First-principles data

Q: What does GW (G₀W₀@PBE) give for CuAu-ordered Ga2AsP in P-4m2 (+2% biaxial strain in the (001) plane)?
A: The computed Eg (direct) is 0.972 eV.
Experimentally, GaP0.5As0.5 (alloy, F-43m) has a smallest direct gap of 2.04 eV (polycrystal, 1e+17 carriers per cm³, 300 K, electroreflectance).

Q: What does TASK give for anatase-type zirconia (uniaxially strained by +1% along [001], zero transverse strain)?
A: The computed Eg (direct) is 5.413 eV.
When unstrained ZrO2 (monoclinic, P21/c) is measured, the smallest direct gap is 5.3 eV (electron energy loss spectroscopy).

Task: estimate the AM05 result for an ultrathin sheet of PbZnTe2 (ε_biax = +0.5% in plane).
Answer: computed Eg (direct) 1.448 eV

Task: estimate the HSE result for Ag2GaAlO4 in P-3m1.
Answer: computed Eg (direct) 3.950 eV

Q: What does PBE0@PBE give for an ultrathin sheet of lead iodide (ε_biax = +1% in plane)?
A: The computed Eg (direct) is 4.278 eV.

Q: What does PBEsol0 give for CuAg2TeS3I in Cm?
A: The computed Eg (direct) is 2.042 eV.

Q: What does PBE+D3 give for γ-TeO2 in P212121 (+2% biaxial strain in the (100) plane, other dimensions held)?
A: The computed Eg (direct) is 3.057 eV.
Experiment gives unstrained TeO2 (alpha-TeO2 (paratellurite), P41212) a smallest direct gap of 3.79 eV (powder, diffuse reflectance spectroscopy).

Q: What does HSEsol give for K2NiAs2 in Cmcm (+2.4% equibiaxial strain in (100))?
A: The computed Eg (direct) is 1.622 eV.

Task: estimate the PBE0@PBE result for Ga2AlP3 in P3m1 (+0.5% equibiaxial strain in (11-20)).
Answer: computed Eg (direct) 3.239 eV

Q: What does GGA-PBE give for GeSi4C5 in R3m (-1.5% equibiaxial strain in (0001))?
A: The computed Eg (direct) is 3.087 eV.

Task: estimate the HSE06@PBE result for chalcopyrite InGaP2 in I-42d (+3% equibiaxial strain in (001)).
Answer: computed Eg (direct) 1.518 eV
As measured, unstrained InGaP2 (alloy, F-43m) has a band gap of 1.9 eV (295 K).

Q: What does GGA-PBEsol give for GeSiO4 in Cmmm (+1.5% biaxial strain in the (001) plane)?
A: The computed Eg (direct) is 2.854 eV.

Task: estimate the rev-vdW-DF2 result for Sn2Ge2Se3Te in Pm (-0.75% biaxial strain in the (001) plane).
Answer: computed Eg (direct) 0.493 eV

Q: What does LDA (VWN)+SOC give for AgLiCl2 in R-3m (+1% strain applied along the [0001] axis)?
A: The computed Eg (direct) is 2.751 eV.

Task: estimate the WC result for cubic perovskite lead titanate (relaxed from Pm-3m).
Answer: computed Eg (direct) 1.454 eV

Q: What does r²SCAN give for Li4Cd2HfGeS8 in Pm (at p = 0.5 GPa)?
A: The computed Eg (direct) is 2.995 eV.

Task: estimate the HSE06@PBE result for B5AlN6 in R3.
Answer: computed Eg (direct) 7.063 eV

Task: estimate the WC result for SrAl2HfO6 in I-42m.
Answer: computed Eg (direct) 3.220 eV

Q: What does GLLB-SC give for Ge4SSe3 in P2_1?
A: The computed Eg (direct) is 1.621 eV.

Task: estimate the LDA result for Ga2TeSe in P-6m2 (at 4 GPa) (remark: doubtful: the gap is so narrow that the bands may be crossed or inverted).
Answer: computed Eg (direct) 0.183 eV
Experiment gives GaTe0.5Se0.5 (alloy, monoclinic, C2/m) a band gap of 1.8 eV (nanostructure, photoluminescence).

Task: estimate the GGA-PBE result for BiInS2Te in Imm2.
Answer: computed Eg (direct) 1.425 eV

Q: What does PW91 give for Sr2HfSnO6 in P4/mmm?
A: The computed Eg (direct) is 3.093 eV.

Task: estimate the HSE06@PBE result for WMoS3Se in P3m1 (uniaxially strained by -3.6% along [0001], zero transverse strain).
Answer: computed Eg (direct) 1.948 eV

Task: estimate the GGA-PBEsol result for Ga2AlN3 in P3m1 (P3m1 atomic arrangement with 33% mixed pairs).
Answer: computed Eg (direct) 2.413 eV
Measurements on Ga2AlN3 (alloy, P63mc) find a band gap of 4.09 eV (film, photoluminescence peak).

Task: estimate the HSE result for BaPbTi2O6 in Pmm2 (+1.6% (010) biaxial strain, out-of-plane dimension fixed).
Answer: computed Eg (direct) 3.476 eV

Q: What does HSEsol give for Sn2S3Se in P3m1?
A: The computed Eg (direct) is 1.970 eV.

Q: What does revTPSS give for Pb2TiZrO6 in P4/mmm?
A: The computed Eg (direct) is 2.233 eV.

Q: What does B3LYP give for Mg3HgSTe3 in Pmm2?
A: The computed Eg (direct) is 2.325 eV.

Q: What does HSE06@PBE give for MgCd2ZnTe4 in Pm (at p = 3 GPa)?
A: The computed Eg (direct) is 2.025 eV.

Task: estimate the HSE result for wurtzite boron nitride.
Answer: computed Eg (direct) 9.899 eV
As measured, BN (hexagonal (h-BN), P63/mmc) has a smallest direct gap of 6.45 eV (film, doped, 300 K, photocurrent excitation spectroscopy).

Q: What does r2SCAN+rVV10 give for Sn3SSe5 in P3m1?
A: The computed Eg (direct) is 1.073 eV.
Measurements on Sn3SSe5 (alloy, P-3m1) find an optical gap of 1.41 eV (300 K, piezoreflectance).

Task: estimate the GGA-PBE result for CdHg2Zn5Se8 in Pm.
Answer: computed Eg (direct) 0.674 eV